## Mn$_{3}$Co$_{3}$GeSiP (space group P-6)
DFT (r2SCAN) results
formation energy from the elements: -0.4 eV atom⁻¹

## AgCu$_{2}$Sc$_{3}$Se$_{6}$ (space group C2/m)
DFT (r2SCAN) results
formation energy from the elements: -1.3 eV atom⁻¹

## Co$_{4}$Sb$_{9}$As$_{3}$ (space group R3)
r2SCAN+rVV10 results
formation energy from the elements: -0.2 eV atom⁻¹

## NaZnSnBi (space group P2$_{1}$2$_{1}$2$_{1}$)
DFT (r2SCAN) results
formation energy from the elements: -0.2 eV atom⁻¹

## Sb$_{2}$O$_{3}$Cl$_{3}$ (space group R32)
r2SCAN+rVV10 results
formation energy from the elements: -1.0 eV atom⁻¹

## GeS$_{2}$ (space group P-4m2)
DFT (r2SCAN) results
formation energy from the elements: -0.4 eV atom⁻¹
observed: GeS2 (P21/c): formation enthalpy = -125 kJ/mol (at 298 K, by fluorine bomb calorimetry)

## TlBaAg$_{2}$Cu$_{2}$Se$_{4}$ (space group Cmm2)
DFT (r2SCAN) results
formation energy from the elements: -0.6 eV atom⁻¹

## Ca$_{2}$LuCu$_{2}$Si$_{2}$S (space group R-3m)
DFT (r2SCAN) results
formation energy from the elements: -1.0 eV atom⁻¹

## Pt4SnGe3Te4 (space group R3)
r2SCAN+rVV10 results
formation energy from the elements: -0.5 eV atom⁻¹

## K2H (space group P-3m1)
DFT (r2SCAN) results
formation energy from the elements: -0.1 eV atom⁻¹

## PbLa$_{4}$SnS$_{8}$ (space group I-4)
DFT (r2SCAN) results
formation energy from the elements: -1.9 eV atom⁻¹

## TaAs$_{4}$ (space group C2/c)
r2SCAN+rVV10 results
formation energy from the elements: -0.1 eV atom⁻¹

## Ni8BeGe3 (space group Pm)
DFT (r2SCAN) results
formation energy from the elements: -0.3 eV atom⁻¹

## Rb2V2WTeO12 (space group C2)
r2SCAN+U results
formation energy from the elements: -2.1 eV atom⁻¹

## delafossite CuRhO2 (space group R-3m)
DFT (r2SCAN) results
formation energy from the elements: -0.8 eV atom⁻¹

## ThAgPO (space group P4/nmm)
DFT (r2SCAN) results
formation energy from the elements: -2.1 eV atom⁻¹

## Si$_{5}$Se$_{6}$S$_{4}$ (space group I-4)
DFT (r2SCAN) results
formation energy from the elements: -0.6 eV atom⁻¹

## Ta$_{4}$MoReN$_{4}$ (space group Cmmm)
DFT (r2SCAN) results
formation energy from the elements: -1.0 eV atom⁻¹

## HgTiO3 (space group R-3)
r2SCAN+rVV10 results
formation energy from the elements: -2.2 eV atom⁻¹

## KBiTi$_{2}$O$_{6}$ (space group Pma2)
DFT (r2SCAN) results
formation energy from the elements: -2.7 eV atom⁻¹

## IrSi2 (space group Cmce)
rev-vdW-DF2 results
formation energy from the elements: -0.5 eV atom⁻¹

## MgCo$_{2}$ZnIn$_{4}$ (space group Pnnm)
DFT (r2SCAN) results
formation energy from the elements: -0.1 eV atom⁻¹

## Mg$_{3}$TiO$_{3}$N (space group P4/mmm)
DFT (r2SCAN) results
formation energy from the elements: -2.6 eV atom⁻¹

## ScGeAsTe$_{4}$ (space group Pnma)
DFT (r2SCAN) results
formation energy from the elements: -0.5 eV atom⁻¹